Benchmark for Na2S2O5 (P21/c)

Formation energy. Measurements give -1460.7 kJ/mol, or -1.6821 eV/atom (formation enthalpy, 298 K). Calculations give -1.636 eV/atom with r²SCAN.

Volume. Experiment gives 14.71 Å³/atom (153 K, diffraction). Calculations give 14.88 Å³/atom with r²SCAN.